First-principles data

formula & space group & system & method & calculated band gap [eV] & experiment \\
\hline
BaNbNO$_{2}$ & P4mm & - & DFT-HSE06 & 2.91 & BaNbNO2 (alloy, Pm-3m): band gap = 1.79 eV (diffuse reflectance) \\
SrMgZnAl$_{2}$ & Imm2 & - & HISS & 0.00 & - \\
zinc cyanamide & R$\bar{3}$m & -2.4% (11$\bar{2}$0) biaxial strain, out-of-plane dimension fixed & B3LYP & 3.68 & unstrained ZnCN2 (I-42d): band gap = 4.32 eV (indirect gap) \\
BiTeS & P1 & - & DFT-HSE06 & 0.73 & - \\
TiMo$_{5}$ & P$\bar{3}$m1 & - & DFT-HSE06 & 0.00 & - \\
YAlSi & I4$_{1}$md & - & DFT-HSE06 & 0.00 & - \\
Li$_{2}$GaAlSe$_{4}$ & I$\bar{4}$2m & - & DFT-PBEsol & 1.65 & - \\
BaCu$_{3}$Si & R3m & - & BEEF-vdW & 0.00 & - \\
InVO4 & Cmcm & +1.6% uniaxial strain along [100] & DFT-r2SCAN & 3.56 & - \\
Ti2BiAs3 & Fmm2 & - & DFT-HSE06 & 0.00 & - \\
molybdenum monoarsenide & P$\bar{6}$m2 & - & DFT-HSE06 & 0.00 & - \\
ζ-Ti$_{4}$N$_{3}$ & - & - & DFT-HSE06 & 0.00 & - \\
Na$_{2}$TaBiO$_{6}$ & R3 & - & v2-sregTM & 1.63 & - \\
delafossite YCuO$_{2}$ & R$\bar{3}$m & biaxially strained by +1% in the (11$\bar{2}$0) plane & WC & 2.63 & unstrained YCuO2 (phase not stated): optical gap = 3.5 eV \\
NbTiN & P4/nmm & - & DFT-PBEsol & 0.00 & - \\
ZnCdAl$_{2}$Br$_{8}$ & P1 & - & rVV10 & 2.52 & - \\
ZrSn$_{2}$S$_{2}$Se$_{4}$ & P3m1 & +2.4% strain along the [0001] axis, no transverse cell relaxation & HSEsol & 1.15 & - \\
NaCaLaBr$_{6}$ & P3 & in the unit cell of NaSrLaBr$_{6}$ & DD-RSH-CAM & 6.29 & - \\
VAu$_{4}$ & I4/mmm & biaxially strained by -3% in the (001) plane & DFT-HSE06 & 0.00 & - \\
Zr$_{2}$PdNiCu$_{2}$In$_{2}$ & P$\bar{4}$m2 & - & DFT-HSE06 & 0.00 & - \\
KSrRhH$_{6}$ & F$\bar{4}$3m & biaxially strained by +1% in the (110) plane & RS-DDH & 5.40 & - \\
V$_{3}$Li & Cmmm & - & DFT-r2SCAN & 0.00 & - \\
KLaSTe & R3m & - & WC & 1.57 & - \\
NbWVC$_{3}$ & Cm & - & HSEsol & 0.00 & - \\
ordered Rb$_{0.5}$K$_{1.5}$S & P-4m2 & with the lattice vectors of CsK$_3$S$_2$ & DFT-HSE06 & 3.00 & - \\
Sr$_{2}$Ge$_{3}$Al & P$\bar{6}$m2 & - & HISS & 0.00 & - \\
K2NiF4-type C2S & - & +1.5% shear, axes [001] and [100] & B3PW91 & 6.44 & - \\
magnesium boron nitride & P4/mmm & at a pressure of 8 GPa & MS-PBEl & 0.44 & - \\
Fr2Cs3RbH6 & Cm & - & DFT-r2SCAN & 2.57 & - \\
Sr2SF2 & I4/mmm & - & r2SCAN+D4 & 4.06 & - \\
V2IrC & R3m & +0.5% uniaxial strain along [11-20] & DFT-HSE06 & 0.00 & - \\
CaRh3InGe & P-6m2 & - & AM05 & 0.00 & - \\